1. Ca$_{4}$O$_{3}$F$_{2}$ (space group C2/m, #12), (1 1 0) face, 12.6 Å film: DFT-PBEsol calculated band gap 2.49 eV
2. Hf3Al2 (space group P42/mnm), (100) surface, 15.0 Å film: DFT (r2SCAN) calculated band gap 0.00 eV
3. Ga$_{4}$YMg$_{2}$ (space group C2/c, #15), (0 0 1) face, 5.7 Å film: DFT-PBEsol calculated band gap 0.00 eV
4. ZnBaOS (space group Pca2$_{1}$, #29), (1 0 0) face, 15.6 Å film: DFT (r2SCAN) calculated band gap 2.37 eV; vs experiment: bulk ZnBaOS (Cmcm): band gap 3.9 eV (powder, diffuse reflectance)
5. Al$_{2}$InSe$_{3}$ (space group C2/m, #12): HSE06+D3 calculated band gap 2.24 eV
6. Y2VIrRh2 (space group C2/m): DFT-PBEsol calculated band gap 0.00 eV
7. InSbSe (space group Cm): HSE03 calculated band gap 1.37 eV
8. Ga$_{3}$InSe$_{3}$S (space group Pm, #6), 2D sheet, 1 layer: HSE06+D3 calculated band gap 2.74 eV